formula	space group	system	method	result	experiment
Sr2PdO3	Immm	-0.75% biaxial strain in the (100) plane	HSE06@PBE	calculated smallest direct gap 2.326 eV	-
tetragonal Cl₆Cs₂PbSn	P4/mmm	[110]–[001] shear strain: +0.75%	vdW-DF-cx	calculated smallest direct gap 1.412 eV	-
rhombohedral iron(III) bromide (FeBr₃)	R-3	-	HSE03	calculated smallest direct gap 2.117 eV; largest spin moment on one atom 4.027 μB	ordered moment = 4.9 μB (single crystal, for Fe, 4.8 K, single-crystal neutron diffraction)
GeSi2	C2/m	+1.5% biaxial strain in the (001) plane	GW (G0W0@PBEsol)	calculated smallest direct gap 1.488 eV	-
tetragonal LaLiO₇Ta₂	I-4m2	-	r²SCAN	calculated smallest direct gap 2.996 eV	-
monoclinic Ge₅N₈Sn	Pm	-	HSEsol	calculated smallest direct gap 3.023 eV	-
trigonal AlAs₂Ga	P3m1	-	HSE06@PBE	calculated smallest direct gap 1.716 eV	-
cassiterite (tin dioxide)	-	+3% biaxial strain parallel to (001)	MS2	calculated smallest direct gap 1.134 eV	SnO2 (P42/mnm): band gap = 3.7 eV (n-type)
rocksalt lead sulfide	-	+0.5% biaxial strain parallel to (001)	GLLB-SC	calculated smallest direct gap 1.295 eV	unstrained PbS (rocksalt, Fm-3m): smallest direct gap = 0.41 eV (300 K)
trigonal titanium dioxide (TiO₂)	P3₂21	under biaxial strain of +1.5% in the (0001) plane, other dimensions fixed	GFN1-xTB (tight binding)	calculated smallest direct gap 3.127 eV	unstrained TiO2 (anatase, I41/amd): smallest direct gap = 3.98 eV (experiment quoted from earlier work)
orthorhombic O₃Pb₂SSr₂	Fmm2	+0.8% biaxial strain parallel to (001)	HSE06@PBE	calculated smallest direct gap 1.174 eV	-
monoclinic HfIn₄O₁₄Si₂Zr	Cm	-	HSEsol	calculated smallest direct gap 4.553 eV	-